{"compound": "211 MAX phase Ta2AlC", "method": "r²SCAN", "lattice constant a [Å]": 3.075, "lattice constant c [Å]": 13.93, "density [g/cm³]": 11.67, "mean distance to the nearest neighbour [Å]": 2.344, "experimental value": "a = 3.075, c = 13.83 Å, density = 11.46 g/cm³"}
{"compound": "LuCuSn2", "space_group": "P4/nmm", "method": "PET-OMAD-S (machine-learned potential)", "shear modulus (Hill average) [GPa]": 35.97, "Young's modulus (Hill average) [GPa]": 91.97, "elastic constant C11 [GPa]": 126.9, "elastic constant C12 [GPa]": 53.41, "elastic constant C13 [GPa]": 38.41, "elastic constant C33 [GPa]": 111.9}
{"compound": "Y2BiSe", "space_group": "Fd-3m", "method": "PET-OMat-S (machine-learned potential)", "remark": "without LO-TO splitting", "top optical phonon [cm⁻¹]": 172}
{"compound": "TiPt5P", "space_group": "P4/mmm", "system": "(001) plane strained biaxially by +3%, remaining dimensions unchanged", "method": "MS2", "calculated band gap [eV]": 0.00}
{"compound": "MgTi2C", "space_group": "R3m", "method": "r²SCAN", "density of states within about 0.2 eV of the Fermi level [states/eV per atom]": 0.637, "mean Fermi velocity [10⁵ m/s]": 3.027, "shear modulus (Hill average) [GPa]": 37.10, "Young's modulus (Hill average) [GPa]": 99.30, "elastic constant C11 [GPa]": 234.7, "elastic constant C12 [GPa]": 79.51}
{"compound": "MnPt2Cd", "space_group": "P4/mmm", "method": "PBEsol", "density of states within about 0.4 eV of the Fermi level [states/eV per atom]": 0.622, "largest spin moment on one atom [μB]": 3.510}
{"compound": "GaGe", "space_group": "F-43m", "method": "PET-OMat-S (machine-learned potential)", "elastic constant C11 [GPa]": 47.16, "elastic constant C12 [GPa]": 46.78, "elastic constant C44 [GPa]": -4.65}
{"compound": "ReSTe", "space_group": "F-43m", "method": "PET-OMAD-S (machine-learned potential)", "volume [Å³ per atom]": 21.1, "experimental value": "volume = 21.11 Å³/atom (296 K, diffraction)"}
{"compound": "Co5NiAl6", "space_group": "Cmmm", "method": "r²SCAN", "volume [Å³ per atom]": 11.3}
{"compound": "MnAu3Cd", "space_group": "P21/m", "method": "SevenNet-0 (machine-learned potential)", "remark": "without LO-TO splitting", "top optical phonon [cm⁻¹]": 148}
{"compound": "In2AlPAs2", "space_group": "P3m1", "system": "at 1.5 GPa", "method": "SCAN", "mean electron mass [electron masses]": 0.07}
{"compound": "CsNaBr2", "space_group": "P4/nmm", "method": "optB88-vdW", "hole mass (harmonic mean over directions) [m_e]": 1.329}
{"compound": "Au2Cu", "space_group": "Fmmm", "system": "I4mm-type ordering", "method": "PBEsol", "extinction coefficient at 589 nm": 3.082, "extinction coefficient at 193 nm": 1.523}
{"compound": "RbErS2", "space_group": "R-3m", "system": "at 2 GPa", "method": "SOGGA", "volume [Å³ per atom]": 24.8, "experimental value": "RbErS2 (R-3m) at ambient pressure: volume = 26.67 Å³/atom (293 K, diffraction)"}
{"compound": "NiPtIr6", "space_group": "P4/nmm", "method": "SevenNet-0 (machine-learned potential)", "lowest optical phonon at the zone centre (negative if imaginary) [cm⁻¹]": 39.85}
{"compound": "L10 PdHg", "system": "[100]–[001] shear strain: +3%", "method": "r²SCAN", "mean distance to the nearest neighbour [Å]": 2.841, "shortest distance from Hg to its first shell of neighbours [Å]": 2.841, "longest distance from Hg to its first shell of neighbours [Å]": 3.056}